Calculated properties

Q: What does DFT-r2SCAN give for a neutral Al vacancy in Mg3Cr2Al18 [Fd-3m] (site 96g at 0.06 0.06 0.33, Al-rich)?
A: The unrelaxed defect formation energy is 1.01 eV and the change in total magnetization is -0.1 μ_B.

Q: What does DFT-r2SCAN give for ceria (CeO2) [Fm-3m]?
A: The V/N is 13 Å³ per atom.
In experiments on it, the volume is 13.20 Å³/atom (diffraction).

Task: estimate the r2SCAN with HSE06 band edges result for interstitial H in Na2BeSiO4 [P21/c] (in the growth that favours it most).
Answer: defect formation energy at the valence band maximum (q = +1) -1.78 eV, defect formation energy at the valence band maximum (q = 0) 3.50 eV and defect formation energy at the valence band maximum (q = -1) 7.50 eV

Q: What does DFT-r2SCAN give for the (001) surface of YFeSi [P4/nmm] (ending in Y over Si)?
A: The sphere-integrated magnetisation of the outermost iron atoms is 2.82 μ_B.

Q: What does r2SCAN+rVV10 give for monoclinic U2O3Br4 [#12]?
A: The total magnetic moment per atom is 0.0 μ_B/atom.

Q: What does DFT-HSE06 give for Al on Ge's site next to interstitial F in diamond-cubic Ge [Fd-3m]?
A: The binding energy of the complex for p-type limit, EF = Ev (> 0 is attractive) is 1.22 eV, the binding energy of the complex for EF = Ev + Eg/2 (> 0 is attractive) is 0.72 eV, the binding energy of the complex for n-type limit, EF = Ec (> 0 is attractive) is 0.33 eV and the binding energy of the complex for neutral defects (> 0 is attractive) is 1.47 eV.

Task: estimate the r2SCAN with HSE06 band edges result for the point defect Cu_i in B-Ta2O5 (remark: further charges may be stable).
Answer: (2+/3+) level relative to the valence band maximum 1.34 eV, (2+/3+) level's depth below the conduction band minimum 3.35 eV, (1+/2+) level relative to the valence band maximum 2.39 eV, (1+/2+) level's depth below the conduction band minimum 2.30 eV, (0/1+) level relative to the valence band maximum 4.66 eV and (0/1+) level's depth below the conduction band minimum 0.03 eV

Task: estimate the r2SCAN+rVV10 result for the monoclinic NiPS3 (011) surface [#12] (S termination above S, NiP and S).
Answer: surface energy σ 0.5 J m⁻²